DFT results

Q: What does MACE-MPA-0 (machine-learned potential) give for rhombohedral Pb1 S1 Se4 Zn4 (space group R3m, rhombohedral) (remark: without LO-TO splitting)?
A: The maximum zone-center phonon frequency (no LO-TO splitting) is 217 cm^-1.

Task: estimate the HSE06 result for VPt3 (space group Pmmn).
Answer: ΔEf -0.53 eV per atom
Experimentally, VPt3 (I4/mmm) has a formation enthalpy of -110 kJ/mol (direct synthesis calorimetry at 1473 K).

Task: estimate the rVV10 result for triclinic C14H10Bi4 (space group P-1, triclinic) (remark: doubtful: the k-mesh, or the interpolation on it, may be too coarse).
Answer: shear modulus (VRH average) 8.49 GPa and Young's modulus (Voigt–Reuss–Hill average) 22.12 GPa

Q: What does r2SCAN give for tetragonal Ge1 O1 Rb1 (space group I4/mmm, tetragonal) (P = 1 GPa)?
A: The calculated bandgap is 0.00 eV.

Q: What does LDA give for triclinic Ca2 Cr1 P3 (space group P-1, triclinic) (ε_biax = -1% in the (001) plane)?
A: The DOS near EF (about ±0.4 eV) is 0.446 states/eV per atom.

Q: What does HSEsol give for tetragonal Ca1 Cu1 Sb2 (space group P4/nmm, tetragonal)?
A: The calculated bandgap is 0.00 eV.

Q: What does AM05 give for cubic Ca2 Ge1 Zn1 (space group Fm-3m, cubic)?
A: The polycrystalline longitudinal elastic wave velocity vl is 4.715 km/s, the transverse sound velocity vt of the polycrystalline aggregate is 2.914 km/s and the θD^el is 335.5 K.

Task: estimate the r2SCAN result for trigonal C1 Ga1 Mo1 Ti1 (space group P-3m1, trigonal) (constrained to the MoCrGaC lattice).
Answer: DOS near EF (about ±0.2 eV) 0.284 states/eV per atom

Task: estimate the AM05 result for triclinic Ca1 O7 S2 (space group P-1, triclinic).
Answer: calculated bandgap 5.94 eV

Task: estimate the PET-OMat-S (machine-learned potential) result for Mn2CoNi (space group Cmmm).
Answer: ΔEf 0.02 eV per atom

Q: What does r2SCAN give for triclinic Au1 Ni8 Pd1 Sn2 (space group P-1, triclinic) (P = 2.5 GPa)?
A: The lattice parameter a is 4.496 angstrom, the b is 5.959 angstrom, the lattice constant c is 6.488 angstrom, the mass per unit volume is 10.99 g cm⁻³, the mean nearest-neighbor separation is 2.552 angstrom and the minimum first-shell distance around Au is 2.579 angstrom.

Q: What does LDA (VWN) give for Co7Ag (space group Fm-3m) (on the lattice of Rh7Ag)?
A: The net magnetic moment μ is 1.55 μB/atom.

Q: What does r2SCAN give for NaGaCl3Br (space group Cm) (-2.4% uniaxial strain along [010])?
A: The lattice parameter a is 9.784 angstrom, the b is 9.865 angstrom, the lattice constant c is 7.286 angstrom, the mass per unit volume is 2.635 g cm⁻³, the mean nearest-neighbor separation is 2.321 angstrom and the minimum first-shell distance around Br is 2.329 angstrom.

Q: What does PBEsol give for tetragonal Al2 Cu2 Rh1 (space group P4/m, tetragonal)?
A: The lattice parameter a is 6.213 angstrom, the lattice constant c is 3.347 angstrom, the mass per unit volume is 7.298 g cm⁻³, the mean nearest-neighbor separation is 2.546 angstrom, the minimum first-shell distance around Cu is 2.528 angstrom and the first-shell Cu bond distance (max.) is 2.856 angstrom.

Task: estimate the HSE06 result for Zr8Cr (space group I4/mmm).
Answer: ΔEf 0.31 eV per atom

Q: What does HSE06+D3(BJ) give for Ta2SnS2Se4 (space group P3m1)?
A: The DOS near EF (about ±0.2 eV) is 0.370 states/eV per atom.